DFT results

| compound | space group | system | method | remark | result | observed |
|---|---|---|---|---|---|---|
| tetragonal La3Hg | I4/mmm, tetragonal | - | PBEsol | - | enthalpy of formation -0.3 eV per atom | - |
| trigonal Ga4Te2SeS | P3m1, trigonal | - | HSEsol | - | theoretical smallest valence-to-conduction band gap at the same k-point 1.025 eV | - |
| wurtzite zinc selenide | P63mc, hexagonal | (0001) in-plane biaxial strain of +0.75% | PBEsol | doubtful | mean electronic dielectric constant ε∞ 7.266; static refractive index n(0) averaged over directions 2.696 | unstrained ZnSe (F-43m): electronic permittivity 5.9; unstrained ZnSe (cubic, F-43m): refractive index 2.6 (single crystal, at 633 nm) |
| molybdenum ditelluride | - | free-standing 2D crystal, in-plane uniaxial ε = +4.5%, ⊥ shortest lattice translation | LDA | - | IP 5.2 eV | - |
| hexagonal antimony tribromide | P63, hexagonal | - | revTPSS | - | volume 41 Å^3/atom | SbBr3 (P212121): volume 34.39 Å³/atom (diffraction) |
| monoclinic SnCSi2O8 | C2, monoclinic | - | SevenNet-l3i5 (machine-learned potential) | - | volume 13 Å^3/atom | - |
| trigonal ordered WS0.5Se1.5 | P3m1, trigonal | -1% uniaxial deformation along [1-100] | PBE+D3(BJ) | - | strain energy 1.508 meV per atom; longitudinal stress in uniaxial tension (+) or compression (−) -2.256 GPa | - |
| CdGeSi2O7 | C2 | - | r2SCAN | - | conduction-band effective mass 0.37 mₑ | - |
| monoclinic Ge2OF2 | C2/m, monoclinic | (001) in-plane biaxial strain of -1.5% | vdW-DF-cx | - | volume 15 Å^3/atom | - |
| Bh-ordered CoPt | - | - | PBEsol | - | volume 13 Å^3/atom | CoPt (P4/mmm): volume 13.34 Å³/atom (diffraction) |
| rhombohedral KYS2 | R-3m, rhombohedral | - | PBE | - | volume 26 Å^3/atom | volume 25.54 Å³/atom (293 K, diffraction) |
| MnZn3 | Pm-3m | on the lattice of MnNi3 | WC | - | density of electronic states g(E) within roughly 0.2 eV on either side of the Fermi level 0.336 states/eV per atom; average Fermi velocity 4.405 10⁵ m/s; spin polarization P close to the Fermi level 2.24 %; highest spin moment of any atom 1.480 μB | unstrained MnZn3 (α): ordered moment 2.5 μB (for Mn, neutron diffraction) |
| trigonal PbGe11 | P3m1, trigonal | - | PET-MAD-S 1.6 (machine-learned potential) | - | volume 25 Å^3/atom | - |
| hexagonal Ni3Pd | P-6m2, hexagonal | - | PBE | - | Drude ħω_p (c-axis component) 5.662 eV; product of resistivity and electron mean free path, averaged over directions 5.257 10⁻¹⁶ Ω m²; basal-plane resistivity scaling figure of merit (ρ0λ) 5.184 10⁻¹⁶ Ω m²; bulk resistivity × MFP, c direction 5.410 10⁻¹⁶ Ω m² | - |
| hexagonal CaHfPd10 | P6/mmm, hexagonal | - | vdW-DF2 | - | density of electronic states g(E) within roughly 0.4 eV on either side of the Fermi level 0.719 states/eV per atom | - |
| orthorhombic trinickel boride | Pnma, orthorhombic | -2.4% uniaxial deformation along [010] | r2SCAN | - | longest B–X distance (X = first-shell neighbor) 2.216 Å; mean ε_trans 0.860 % | - |